Within DFT (PBE), rock-salt vanadium nitride is found to have a stiffness matrix element C44 of 126.7 GPa, a Poisson's ratio (Voigt–Reuss–Hill average) of 0.284, a vL (polycrystal) of 9.324 km/s, a transverse sound velocity vt of the polycrystalline aggregate of 5.122 km/s and a Debye temperature derived from elastic moduli of 823.9 K. Measurements on it find a Debye temperature of 420 K (B1, calorimetric, computed per mole of metal atoms, not per mole of all atoms, low-temperature specific heat). Measurements on VN (Fm-3m) find a Poisson's ratio of 0.256 (film, VRH average of measured elastic constants). Measurements on VN (cubic, Fm-3m) find a C44 of 138 GPa (epitaxial single-crystal film on MgO(001), 1.2 um thick, SAW velocity directional variation).

Ta2Nb2WGe5 in R-3m, rhombohedral was studied in PET-OMat-S (machine-learned potential), where its stiffness matrix element C44 equals 93.53 GPa, its Poisson's ratio (Voigt–Reuss–Hill average) equals 0.395, its vL (polycrystal) equals 4.322 km/s, its transverse sound velocity vt of the polycrystalline aggregate equals 1.804 km/s and its Debye temperature derived from elastic moduli equals 231.3 K.